NbTaCN [P3m1], oxygen-on-nitrogen substitution, 25% O by LAK => average DOS within approximately ±0.4 eV of the Fermi level 0.436 states/eV per atom
SnGe$_2$Sb$_2$Te$_6$ [Cm] by DFT (LDA) => average DOS within approximately ±0.4 eV of the Fermi level 0.216 states/eV per atom
WTi [Pm$\bar{3}$m], neutral missing tungsten atom, 32-atom cell by DFT-PBEsol => average DOS within approximately ±0.4 eV of the Fermi level 1.405 states/eV per atom
NbW2Mo [P2/m], Hf substituting for Nb, under +1% of biaxial strain in the (001) plane (on the ordered crystal's own axes), 12.5% Hf by DFT-PBEsol => average DOS within approximately ±0.4 eV of the Fermi level 0.469 states/eV per atom
Al$_3$Hf$_4$ [Cmmm] by DFT-PBE => average DOS within approximately ±0.4 eV of the Fermi level 0.471 states/eV per atom
TiTaNbN3 [Pmm2], neutral Ta-on-Ti antisite, 24-atom cell by revPBE => average DOS within approximately ±0.4 eV of the Fermi level 0.362 states/eV per atom
Co$_2$NiS$_4$ [I4$_1$/amd], gold-on-nickel substitution, 1 in 4 by DFT-PBEsol => average DOS within approximately ±0.4 eV of the Fermi level 0.513 states/eV per atom
β′-ZnAu, neutral missing gold atom, 32-atom cell by DFT-PBE => average DOS within approximately ±0.4 eV of the Fermi level 0.252 states/eV per atom
hcp Co by DFT-PBEsol => average DOS within approximately ±0.4 eV of the Fermi level 0.962 states/eV per atom, spin polarization near E$_F$ -48.20 %, largest atomic spin magnetic moment 1.655 μ_B; vs measured: ordered moment 1.71 μB (powder, for Co)
SnSiGe2 [P3m1] by DFT-PBEsol => average DOS within approximately ±0.4 eV of the Fermi level 0.119 states/eV per atom
tetragonal WSi$_2$, arsenic-on-silicon substitution, 1 in 18 by DFT (LDA) => average DOS within approximately ±0.4 eV of the Fermi level 0.164 states/eV per atom
Zr$_4$HfN$_5$ [C2/m] by DFT-PBE => average DOS within approximately ±0.4 eV of the Fermi level 0.339 states/eV per atom